First-principles data

[B3LYP] Sr2SiO4 (space group I4/mmm, no. 139): computed smallest direct gap = 6.730 eV
[LDA] Tl2LiCrH6 (space group P-3m1, no. 164): magnetic moment = 0.3 μB per atom
[PBEsol] Pb4SSeTe2 (space group P2/m): volume = 30 Å³ per atom
[PBEsol] Au2CuSn4 (space group R-3m), on the lattice of Au2AgSn4: bulk modulus = 63 GPa
[PET-OMAD-S+D3(BJ) (machine-learned potential)] ZrSeS4 (space group P2/m): formation energy = -0.8 eV per atom
[LDA] NiCO5 (space group P1), spins parallel: magnetic moment = 0.3 μB per atom
[PET-OMat-S (machine-learned potential)] Nb2Mo3Ru3 (space group Cmmm, no. 65): bulk modulus = 238 GPa
[r2SCAN] V9O17 (space group P-1, no. 2), (001) plane strained biaxially by +0.75% (remark: doubtful: the cells may differ in a second way, such as a distortion that only some of them made, so their differences needn't come from the stated change): computed band gap = 0.0 eV
[r2SCAN] MoSi2-type Zr2Pd (space group I4/mmm, no. 139) (remark: doubtful): density of states within about 0.2 eV of the Fermi level = 0.641 states/eV per atom, mean Fermi velocity = 4.534 10⁵ m/s
[HSE06] SnO2 (space group C2/m, no. 12): volume = 13 Å³ per atom; vs measured: SnO2 (P42/mnm): volume = 11.92 Å³/atom (diffraction)
[TPSS] SnBiTe3 (space group P21/m, no. 11): density of states within about 0.2 eV of the Fermi level = 0.421 states/eV per atom
[rVV10] Ti2WMoSe8 (space group Cm, no. 8): volume = 22 Å³ per atom
[PBEsol] MgTl2SiTeSe3 (space group Cm): formation energy = -0.6 eV per atom
[r2SCAN] MgHgGe2P4 (space group I-4, no. 82), +2.4% uniaxial strain parallel to [001]: electron effective mass = 0.12 electron masses
[r2SCAN+SOC] Ba2Zn2Ge (space group C2/c, no. 15), in the unit cell of Ba2Zn2Sn (remark: doubtful): density of states within about 0.2 eV of the Fermi level = 0.620 states/eV per atom
[HSE03] TaNi2B4 (space group Immm, no. 71), under an applied pressure of 4.5 GPa: volume = 8 Å³ per atom
[r2SCAN] BaLuLiTe3 (space group P21/m, no. 11) (remark: doubtful): hole mass (harmonic mean over directions) = 0.650 m_e
[PET-OMat-S (machine-learned potential)] YNiIn (space group C2/m): volume = 21 Å³ per atom
[vdW-DF3-opt1] Ni3HgAlGa (space group Pmmm, no. 47): density of states within about 0.4 eV of the Fermi level = 0.466 states/eV per atom
[HSE06] CsNa2As (space group R3m, no. 160): volume = 37 Å³ per atom
[HSE06] Pd3Pt2Fe3 (space group R-3m, no. 166), in the unit cell of Co3Pt2Fe3: density of states within about 0.2 eV of the Fermi level = 0.348 states/eV per atom, spin polarisation near the Fermi level = -43.34 %, largest spin moment on one atom = 3.529 μB
[HSE06+D3] SnPt2S3Se3 (space group P3m1), -1.6% biaxial strain in the (0001) plane: volume = 21 Å³ per atom
[PET-OMat-S (machine-learned potential)] Pd5Ag (space group C2/m, no. 12), (001) in-plane biaxial strain of +2%, no out-of-plane cell relaxation: energy relative to the unstrained cell = 12.54 meV/atom, mean in-plane stress, positive in tension = 5.902 GPa
[r2SCAN] TiMoGe (space group Pnma, no. 62), +1% uniaxial strain parallel to [010]: density of states within about 0.4 eV of the Fermi level = 0.495 states/eV per atom, energy relative to the unstrained cell = 0.758 meV/atom, uniaxial stress, positive in tension = 1.554 GPa